crystal & symmetry & system & method & remark & result & experimental value \\
\hline
Li4TiCO6 & C2 & - & DFT (r2SCAN) & doubtful & m$_{e}$* 8.08 m_e & - \\
TaPdGe & P4/nmm & - & PET-MAD-S 1.6 (machine-learned potential) & - & compression modulus 153 GPa & - \\
Sc$_{2}$InAl$_{2}$N$_{5}$ & R3m & 12% unlike-species pairs, R3m ordering & vdW-DF-cx & - & m$_{e}$* 0.58 m_e & - \\
Nb$_{2}$S$_{5}$ & P2/m & at a pressure of 3 GPa & DFT-PBEsol & - & theoretical band-gap energy 0.00 eV & - \\
Ba$_{2}$PbTi$_{3}$O$_{9}$ & P4/mmm & at a pressure of 5 GPa & DFT (r2SCAN) & - & m$_{e}$* 0.66 m_e & - \\
Hf$_{2}$GeSiO$_{8}$ & I$\bar{4}$ & - & DFT-PBE & - & a-axis length 4.819 Å; unit cell dimension c 10.56 Å; density ρ 7.932 g/cm^3; average nearest-neighbor distance ⟨d$_{NN}$⟩ 1.798 Å; minimum first-shell coordination distance d$_{min}$ of O 1.675 Å; longest O bond length in the first coordination shell 1.786 Å & - \\
rhombohedral BiFeO$_{3}$ & - & - & DFT (r2SCAN) & - & theoretical band-gap energy 1.81 eV & - \\
NaYAsBr & P4/mmm & -3% biaxial strain in the (001) plane, other dimensions held & DFT (LDA) & doubtful & DOS within ~0.2 eV of E$_{F}$ 0.040 states/eV per atom & - \\
hexagonal Gd$_{2}$O$_{3}$ & - & uniaxially strained by -2% along [11$\bar{2}$0] & rigid-ion Morse (force field) & - & E$_{strain}$ -2.967 meV per atom; uniaxial stress (+ tensile, − compressive) 3.004 GPa & - \\
ZrCoGe2Si2 & R3m & - & DFT (r2SCAN) & - & DOS within ~0.2 eV of E$_{F}$ 0.261 states/eV per atom & - \\
wurtzite AlAs & - & biaxial ε$_{∥}$ = +1%, (0001) plane & revPBE+D3(BJ) & without LO-TO splitting & highest optical phonon frequency at Γ 372 cm-1 & unstrained AlAs (zinc blende, F-43m): highest zone-centre phonon 363 cm⁻¹ (Raman) \\
Al$_{2}$S$_{3}$ & R$\bar{3}$c & - & DFT-PBEsol & - & lowest optical phonon frequency at Γ (imaginary shown as negative) 166.4 cm-1 & - \\
Zr2CuSe4 & Fd-3m & - & PET-OMAD-S (machine-learned potential) & - & formation enthalpy -1.11 eV/atom & - \\
BiAs & P6$_{3}$mc & - & revPBE & - & average volume per atom 36.6 A^3/atom & - \\
HfMn6SiP3 & P-6m2 & - & DFT-PBE & - & formation enthalpy -0.63 eV/atom & - \\
Pr2MnN2Cl2 & I4/mmm & - & MACE-MPA-0 (machine-learned potential) & - & average volume per atom 18.1 A^3/atom & - \\